| compound | symmetry | case | measured | functional | result |
|---|---|---|---|---|---|
| Pb₃CdS₂Se₂ | R3m, #160 | -2.25% equibiaxial strain in (112̄0), other strain components zero | - | TASK | calculated lowest direct bandgap 1.452 eV |
| Mn₃CoPtNi₇ | Pmm2, #25 | - | - | PET-OMat-S (machine-learned potential) | lowest zone-center optical phonon frequency (negative if imaginary) 95.08 cm-1 |
| BaSrCaFeO6 | F-43m | - | - | DFT (PBEsol) | bulk modulus 123 GPa |
| Li2O | Pnma | at 12 GPa | Li2O (Fm-3m) at ambient pressure: volume 8.18 Å³/atom (diffraction) | rigid-ion Morse (force field) | average volume per atom 7.1 Å³ per atom |
| Ag₂HgSiSe₄ | Pmn2₁, #31 | - | - | DFT (r2SCAN) | volumetric mass density 6.113 g/cm³; mean nearest-neighbour (NN) spacing 2.414 Å; lattice parameter a 8.109 Å; cell length b 7.327 Å; lattice constant c 6.952 Å; average nearest-neighbor distance at the 4-coordinate Si site 2.291 Å |
| ZrSnS₄ | C2/m, #12 | - | - | rev-vdW-DF2 | average volume per atom 22.9 Å³ per atom |
| MgZrAg | P4/nmm | - | - | hybrid DFT (HSE06) | bulk modulus 69 GPa |
| MnFe₂Cd | P4/mmm, #123 | - | - | hybrid DFT (HSE06) | average volume per atom 15.7 Å³ per atom |